DFT results

HSE06@PBE gives tetragonal NaBiSSe (I4$_{1}$md) (-0.5% biaxial strain in the (110) plane) a calculated smallest direct gap of 1.172 eV. B3PW91 gives trigonal Hg$_{2}$Cd$_{2}$S$_{3}$Se (P3m1) (-0.5% biaxial strain in the (11-20) plane) a calculated smallest direct gap of 0.849 eV. rev-vdW-DF2 gives thortveitite-type In$_{2}$Ge$_{2}$O$_{7}$ (-2% uniaxial strain along [010]) a calculated smallest direct gap of 2.006 eV. As measured, unstrained In2Ge2O7 (C2/m) has a band gap of 4.43 eV. HSE06@PBE gives a free-standing 2D crystal of Bi$_{2}$Se$_{3}$ a calculated smallest direct gap of 1.746 eV. HSE06@PBE gives orthorhombic Al$_{3}$P$_{2}$As (Imm2) a calculated smallest direct gap of 2.282 eV. GW (G0W0 from PBE) gives trigonal Al$_{4}$Se$_{3}$S (P3m1) (on the lattice of Ga4Se3S) a calculated smallest direct gap of 2.881 eV. HSE06 gives tetragonal Ruddlesden-Popper Sr$_{3}$Hf$_{2}$O$_{7}$ a calculated smallest direct gap of 5.469 eV. GW (G0W0 from PBE) predicts that cubic BP (+1.2% biaxial strain in the (110) plane) has a calculated smallest direct gap of 4.030 eV. When BP (F-43m) is measured, the smallest direct gap is 4.25 eV (film, photo- and electroreflectance). HSE06 predicts that orthorhombic BaTiO$_{3}$ has a calculated smallest direct gap of 3.936 eV. In experiments on BaTiO3 (tetragonal, P4mm), the smallest direct gap is 3.05 eV (single crystal, 298 K, from k^2 extrapolation, optical absorption edge). r²SCAN+rVV10 gives wurtzite CdTe (+1.6% biaxial strain in the (0001) plane, other dimensions held) a calculated smallest direct gap of 1.134 eV. When CdTe (P63mc) is measured, the band gap is 1.47 eV (film, UV-Vis absorption). GW (G0W0 from PBE) predicts that cubic LaF$_{3}$ (Pm$\bar{3}$m) (remark: doubtful) has a calculated smallest direct gap of 9.899 eV. In experiments on LaF3 (P-3c1), the band gap is 9.7 eV. PBE+rVV10L predicts that alpha-SnO (P4/nmm) (remark: doubtful: the gap is so narrow that the bands may be crossed or inverted) has a calculated smallest direct gap of 1.887 eV. When it is measured, the smallest direct gap is 2.5 eV. GW (G0W0 from PBE) predicts that hexagonal Ga$_{2}$TeSe (P$\bar{6}$m2) (at 4 GPa) (remark: doubtful: the step to a band edge, which was taken from another method's bands, may not hold here) has a calculated smallest direct gap of 0.911 eV. Experiment gives GaTe0.5Se0.5 (alloy, monoclinic, C2/m) a band gap of 1.8 eV (nanostructure, photoluminescence). HSE06@PBE gives a free-standing 2D crystal of As$_{2}$Se$_{3}$ a calculated smallest direct gap of 1.373 eV. HSE06@PBE gives rhombohedral InAlO$_{3}$ (R32) (+2.25% uniaxial strain along [0001]) a calculated smallest direct gap of 4.442 eV. LDA gives triclinic SbTiNbO$_{6}$ (P$\bar{1}$) (-1% biaxial strain in the (001) plane) a calculated smallest direct gap of 2.271 eV. GW (G0W0 from LDA) predicts that 2H-PbI$_{2}$ (-2.25% biaxial strain in the (0001) plane) has a calculated smallest direct gap of 3.130 eV. Experiment gives unstrained PbI2 (hexagonal, P-3m1) a band gap of 2.32 eV (298 K). GW (G0W0 from PBE) gives cubic SnSi$_{3}$Ge$_{4}$ (P$\bar{4}$3m) a calculated smallest direct gap of 0.733 eV. RPBE predicts that YSc2Ga2N5 (R-3m) (on the lattice of YSc2In2N5) has a calculated smallest direct gap of 1.706 eV. SCAN gives tetragonal BaCaW$_{2}$O$_{8}$ (I$\bar{4}$) (at 5 GPa) a calculated smallest direct gap of 4.718 eV. HSE06 predicts that wurtzite GaAs (P6$_{3}$mc) has a calculated smallest direct gap of 1.405 eV. In experiments on GaAs (zincblende, F-43m), the band gap is 1.4 eV. HSE06@PBE gives cubic Cs$_{3}$Sb a calculated smallest direct gap of 1.558 eV. Experimentally, Cs3Sb (alloy, Fd-3m) has a band gap of 1.6 eV (300 K). LAK predicts that orthorhombic MgCd$_{2}$SnO$_{4}$ (Amm2) (+2% uniaxial strain along [010]) has a calculated smallest direct gap of 0.964 eV. HSE06@PBE gives trigonal Cs$_{2}$PdC$_{2}$ (P$\bar{3}$m1) a calculated smallest direct gap of 2.794 eV. PBE0@PBE gives tetragonal HfSiO$_{4}$ (P$\bar{4}$m2) (at 5 GPa) a calculated smallest direct gap of 4.850 eV. r2SCAN predicts that ε-GaTe (P-6m2) has a calculated smallest direct gap of 0.879 eV. In experiments on GaTe (P63/mmc), the smallest direct gap is 1.45 eV (film, optical transmission). PBE predicts that a free-standing 2D crystal of HfSnS$_{4}$ has a calculated smallest direct gap of 1.070 eV. HSE06 gives cubic AlN (F$\bar{4}$3m) a calculated smallest direct gap of 5.353 eV. Experiment gives AlN (F-43m) a smallest direct gap of 5.93 eV (film, spectroscopic ellipsometry). HSE06@PBE predicts that zinc-blende GaN (F-43m) has a calculated smallest direct gap of 2.735 eV. In the lab, it shows a band gap of 3.3 eV (zincblende, 0 K). LDA gives In5GaN6 (P31m) (remark: doubtful: the gap is so narrow that the bands may be crossed or inverted) a calculated smallest direct gap of 0.092 eV. LDA+U gives orthorhombic Pb$_{2}$ScVO$_{6}$ (Amm2) a calculated smallest direct gap of 1.992 eV. r²SCANh gives trigonal Cd$_{2}$MgSe$_{3}$ (P3m1) a calculated smallest direct gap of 2.127 eV.